First-principles data

We ran r2SCAN on KLiSeO3·2H2O [P1] and found that its V/N is 12.1 Å³/atom.
When FeRh5Zn2 [I4/mmm] is calculated with r2SCAN, the V/N is 13.4 Å³/atom.
When Rb2Sr2TeO6 [C2/m] is calculated with r2SCAN, the V/N is 19.1 Å³/atom.
When HfTi2P [Cmcm] is calculated with r2SCAN, the V/N is 16.6 Å³/atom.
We ran r2SCAN+rVV10 on IrS2 (iridium disulphide) [P-1] and found that its V/N is 17.7 Å³/atom. In experiments on IrS2 (Pnma), the volume is 16.54 Å³/atom (diffraction).
When Zr3Ti2Sb3 [P63/mcm] is calculated with r2SCAN, the V/N is 20.8 Å³/atom.
When In2La3Y [Pmc21] is calculated with r2SCAN, the V/N is 31.8 Å³/atom.
We ran r2SCAN on SrCaMg4 [F-43m] and found that its V/N is 29.9 Å³/atom.